{"formula": "orthorhombic germanium(II) selenide", "case": "isolated sheet, 2-layer", "xc": "GGA-PBE", "VBM depth below vacuum [eV]": 4.51, "measured": "GeSe (orthorhombic (GeS-type, Pnma)): ionisation energy 5.47 eV (photoemission)"}
{"formula": "(0001)-oriented alpha-aluminum(III) oxide surface", "case": "thickness t = 6.5 Å", "xc": "r²SCAN", "VBM depth below vacuum [eV]": 7.45}
{"formula": "CdCl2 (cadmium dichloride)", "sg": "R-3m", "case": "isolated sheet, 3-layer", "xc": "r2SCAN+D3(BJ)", "VBM depth below vacuum [eV]": 8.36}
{"formula": "(100)-oriented GeZrO4 surface", "sg": "Cmmm", "case": "thickness t = 9.9 Å", "xc": "HSE06@PBE", "VBM depth below vacuum [eV]": 8.82}
{"formula": "GaSe (gallium monoselenide)", "case": "isolated sheet", "xc": "GGA-PBE", "VBM depth below vacuum [eV]": 5.82}
{"formula": "Ga2TeSe", "case": "neutral vacancy on the tellurium sublattice (site 3 of 3) in a sheet, 36-atom host supercell", "xc": "revPBE", "remark": "doubtful", "VBM depth below vacuum [eV]": 5.10}
{"formula": "3R-tungsten(IV) sulfide", "sg": "R3m", "case": "isolated sheet, 2-layer", "xc": "HSE06@PBE", "remark": "doubtful", "VBM depth below vacuum [eV]": 5.54, "measured": "WS2 (R3m): ionisation energy 5.74 eV (film, 1 layer)"}
{"formula": "(100)-oriented MgCd4Se2Te3 surface", "sg": "I-4m2", "case": "thickness t = 4.5 Å", "xc": "vdW-DF", "VBM depth below vacuum [eV]": 5.32}
{"formula": "BiSb3Se2Te4", "case": "neutral vacancy on the selenium sublattice (next to 1 Bi and 5 Sb) in a sheet, 20-atom host supercell", "xc": "PBE+D3", "VBM depth below vacuum [eV]": 4.43}
{"formula": "SnPt2S6 (tin platinum sulfide)", "sg": "P-31m", "case": "isolated sheet, 1-layer slab", "xc": "r2SCAN+rVV10", "VBM depth below vacuum [eV]": 6.71}
{"formula": "GeSb2Te4 (GST-124)", "case": "isolated sheet", "xc": "LDA", "VBM depth below vacuum [eV]": 5.07}
{"formula": "(010)-oriented InGa4P3As2 surface", "sg": "Cm", "case": "thickness t = 5.9 Å", "xc": "r²SCAN", "VBM depth below vacuum [eV]": 5.40}
{"formula": "rock-salt BaO", "sg": "Fm-3m", "case": "(001) surface, 11.0 Å film", "xc": "SCAN", "VBM depth below vacuum [eV]": 3.19, "measured": "BaO (Fm-3m): ionisation energy 5 eV (photoemission threshold)"}
{"formula": "CaBrCl (calcium bromide chloride)", "sg": "P2/m", "case": "(110) surface, thickness t = 14.2 Å", "xc": "r²SCAN", "VBM depth below vacuum [eV]": 7.22}
{"formula": "GaP (gallium monophosphide)", "case": "(10-10)-cut slab, approx. thickness 10 Å, As instead of the outermost P", "xc": "PBE0@PBE", "VBM depth below vacuum [eV]": 5.48}
{"formula": "Sn2SSe3", "sg": "Cm", "case": "sheet, 2 layers", "xc": "r2SCAN+D3(BJ)", "remark": "doubtful", "VBM depth below vacuum [eV]": 6.27}